| formula | symmetry | case | functional | remark | result | expt. |
|---|---|---|---|---|---|---|
| La2Ru2GeSi | P4mm, no. 99 | under an applied pressure of 4 GPa | PBEsol | - | a-axis length 4.206 Å; lattice constant c 6.829 Å; density ρ 7.980 g/cm³; mean nearest-neighbor separation 2.629 Å | - |
| L10 CoPt | - | uniaxial [110] strain of -1.2% | r2SCAN | - | a-axis length 2.669 Å; lattice constant c 3.741 Å; density ρ 15.83 g/cm³; mean nearest-neighbor separation 2.644 Å; shortest Co–neighbor distance in the first coordination shell 2.644 Å; distance from Co to its farthest first-shell neighbor 2.671 Å | unstrained CoPt (P4/mmm): a = 2.691, c = 3.684 Å (diffraction); unstrained CoPt (phase not stated): density = 15.74 g/cm³ (annealed, partially ordered) |
| In5AlAs6 | P3m1, no. 156 | - | r2SCAN | - | a-axis length 4.257 Å; lattice constant c 21.03 Å; density ρ 5.286 g/cm³; mean nearest-neighbor separation 2.593 Å; shortest In–neighbor distance in the first coordination shell 2.624 Å; distance from In to its farthest first-shell neighbor 2.660 Å | - |
| Cu3O | P-31m, no. 162 | under an applied pressure of 6 GPa | r2SCAN | - | a-axis length 4.663 Å; lattice constant c 4.397 Å; density ρ 8.288 g/cm³; mean nearest-neighbor separation 2.036 Å; shortest O–neighbor distance in the first coordination shell 2.036 Å; distance from O to its farthest first-shell neighbor 2.036 Å | - |
| PtNiS4 | P2/m, no. 10 | - | r²SCAN+D3(BJ) | doubtful | a-axis length 4.970 Å | - |
| lanthanum dititanate | C2/m, no. 12 | - | r2SCAN | - | a-axis length 7.484 Å; unit cell dimension b 9.593 Å; lattice constant c 5.157 Å; density ρ 4.440 g/cm³; mean nearest-neighbor separation 1.924 Å; angle β between the conventional lattice vectors a and c 101.2 ° | La2Ti2O7 (P21): density = 5.6 g/cm³ |
| ordered In0.5Al0.5N | Pmn2_1, no. 31 | uniaxial [010] strain of -1.6% | r2SCAN | - | a-axis length 3.314 Å; unit cell dimension b 5.767 Å; lattice constant c 5.305 Å; density ρ 5.562 g/cm³; mean nearest-neighbor separation 1.938 Å; shortest N–neighbor distance in the first coordination shell 1.853 Å | - |
| caesium lead bromide | R-3c, no. 167 | biaxial ε∥ = +1.5%, (0001) plane | HSE06 | - | a-axis length 8.583 Å; lattice constant c 19.72 Å; density ρ 4.591 g/cm³; mean nearest-neighbor separation 3.167 Å; shortest Pb–neighbor distance in the first coordination shell 3.025 Å; distance from Pb to its farthest first-shell neighbor 3.025 Å | unstrained CsPbBr3 (orthorhombic, Pnma): density = 4.87 g/cm³ (300 K) |